Within MS2, marshite (cuprous iodide) (remark: without LO-TO splitting) is found to have a highest Γ-point phonon frequency of 134 cm⁻¹. When it is measured, the highest zone-centre phonon is 126 cm⁻¹ (300 K, inelastic neutron scattering). Within HSE06+D3, 3C-silicon carbide (F-43m, #216) (remark: without LO-TO splitting) is found to have a highest Γ-point phonon frequency of 831 cm⁻¹. When it is measured, the highest zone-centre phonon is 797.5 cm⁻¹ (3C (zinc blende), 292 K, FTIR reflectance).